Simulation summary

TPSS predicts that Si5C4Ge in Imm2 has a DOS within ~0.2 eV of E$_F$ of 0.095 states/eV per atom.
PBEsol predicts that trigonal PtBi$_2$ in P31m ((0001) biaxial strain, ε = +1.2%) has a DOS within ~0.2 eV of E$_F$ of 0.439 states/eV per atom.
PBE predicts that hexagonal CoPd in P-6m2 (-0.75% uniaxial strain parallel to [0001]) has a DOS within ~0.2 eV of E$_F$ of 1.054 states/eV per atom, an avg. Fermi velocity v$_F$ of 3.261 10⁵ m/s, a spin polarisation near the Fermi level of -74.66 %, a highest spin moment of any atom of 2.044 μB, a total energy per atom referenced to zero strain of 0.661 meV per atom and a uniaxial tensile stress (negative in compression) of -2.160 GPa. When unstrained Co0.5Pd0.5 (alloy, Fm-3m) is measured, the ordered moment is 1.97 μB (for Co, magnetic diffuse neutron scattering).
LDA predicts that Li2SrGa2 in I4/mmm (+2% biaxial strain in the (001) plane) has a DOS within ~0.2 eV of E$_F$ of 0.319 states/eV per atom.